PBE+D3(BJ) gives B1 lithium chloride a volume of 16.0 Å3/atom. In the lab, LiCl (Fm-3m) shows a volume of 17.00 Å³/atom (diffraction).

r²SCAN predicts that ZrTiSi2 (space group #47) has a volume of 16.2 Å3/atom.

PBEsol predicts that La2Ru6InSi3 (space group Pmm2) (-1.5% uniaxial strain along [001]) has a volume of 17.3 Å3/atom.

r²SCAN gives hafnium zirconate (HfZrO4) (space group #65) a volume of 12.6 Å3/atom.

PBEsol gives NbOSe (space group #65) a volume of 16.3 Å3/atom.

LDA predicts that PdPt2NiSi4 (space group Pm) has a volume of 13.9 Å3/atom.

PBE gives TaMo3As4 (space group #187) ([0001] axis strained uniaxially by +2%) a volume of 16.8 Å3/atom.

r²SCAN gives TaNO (space group C2/m) (-0.8% biaxial strain in the (001) plane) a volume of 13.4 Å3/atom. Experiment gives unstrained TaNO (C2/m) a volume of 13.51 Å³/atom (diffraction).

PBE gives GaNbTaO6 (space group #102) (external pressure of 7.5 GPa) a volume of 11.1 Å3/atom.

PET-OMat-S (machine-learned potential) predicts that Co2CSe (space group #31) has a volume of 12.1 Å3/atom.

PET-OMat-S+D3(BJ) (machine-learned potential) predicts that Sn3Ge5 (space group P3m1) (-1% uniaxial strain along [1-100]) has a volume of 27.5 Å3/atom.

PET-OMat-S+D3(BJ) (machine-learned potential) predicts that demicheleite-(Br) (bismuth thiobromide) has a volume of 26.8 Å3/atom. When it is measured, the volume is 26.00 Å³/atom (diffraction).

PBE predicts that KMnSe2 (space group #160) (remark: not the ground state) has a volume of 25.1 Å3/atom.

MACE-MPA-0 (machine-learned potential) gives B2 NiMn (space group Pm-3m) a volume of 12.6 Å3/atom. In experiments on it, the volume is 13.23 Å³/atom (diffraction).

GFN1-xTB (tight binding) gives In5P2As3 (space group Imm2) a volume of 27.4 Å3/atom.

PBE predicts that B5NP2As2 (space group #160) has a volume of 11.5 Å3/atom.

SevenNet-0 (machine-learned potential) gives H2NiSO5 (space group #15) a volume of 9.8 Å3/atom. As measured, it has a volume of 9.50 Å³/atom (193 K, diffraction).

PBEsol gives Si11GeN16 (space group #1) a volume of 10.7 Å3/atom.

SevenNet-0 (machine-learned potential) predicts that Co2OSeI2 (space group P4mm) has a volume of 23.8 Å3/atom.

r²SCAN predicts that TaVO5 (space group #65) (external pressure of 4.5 GPa) has a volume of 16.6 Å3/atom. Measurements on TaVO5 (Pnma) at ambient pressure find a volume of 16.19 Å³/atom (diffraction).

MACE-MPA-0 (machine-learned potential) gives CsRbSnI6 (space group P42/mmc) a volume of 47.2 Å3/atom.

PBE predicts that Heusler MnCo2Si (space group #225) (external pressure of 7.5 GPa) has a volume of 10.9 Å3/atom. In the lab, MnCo2Si (Fm-3m) at ambient pressure shows a volume of 11.09 Å³/atom (diffraction).

PET-OMat-S (machine-learned potential) predicts that ScB2N3 (space group #12) has a volume of 9.1 Å3/atom.

SevenNet-l3i5+D3(BJ) (machine-learned potential) predicts that ZrGe2SiO8 (space group Cmmm) has a volume of 10.0 Å3/atom.

MACE-MPA-0 (machine-learned potential) gives Ge6SiO8 (space group #186) a volume of 16.1 Å3/atom.

PBEsol predicts that PbLa3As3S (space group P-6m2) has a volume of 32.6 Å3/atom.

PBE gives Ti2PtPdSi2 (space group #31) ([001] axis strained uniaxially by -2.4%) a volume of 14.8 Å3/atom.

PBEsol gives MnPtCo6 (space group #123) (remark: not the ground state) a volume of 11.1 Å3/atom.

PET-MAD-S 1.6 (machine-learned potential) gives TiW4Ru5 (space group #123) (+2.4% (001) biaxial strain) a volume of 15.1 Å3/atom.

PBE gives GaAlN2 (space group P3m1) (+1% biaxial strain in the (0001) plane) a volume of 11.4 Å3/atom.

EAM (force field) predicts that Co3Pd2Ni3 (space group Pm) (-1% biaxial strain in the (001) plane) has a volume of 12.0 Å3/atom.

ADP (force field) predicts that elemental tantalum (Ta) (space group #229) (external pressure of 20 GPa) has a volume of 16.5 Å3/atom. In the lab, Ta (Im-3m) at ambient pressure shows a volume of 18.01 Å³/atom (diffraction).